First-principles data

According to LDA, Co2IrAl3 (P-3m1) (remark: doubtful) has an average DOS within approximately ±0.4 eV of the Fermi level of 0.368 states/eV per atom.

At the PBEsol level, rock-salt zirconium(III) nitride shows an average DOS within approximately ±0.4 eV of the Fermi level of 0.321 states/eV per atom, an orientationally averaged unscreened plasma frequency of 8.924 eV and a direction-averaged resistivity scaling figure of merit (ρ_0λ) of 6.580 10⁻¹⁶ Ω m². When ZrN (Fm-3m) is measured, the plasma energy is 8.08 eV (film, Drude-Lorentz fit to a published dielectric function).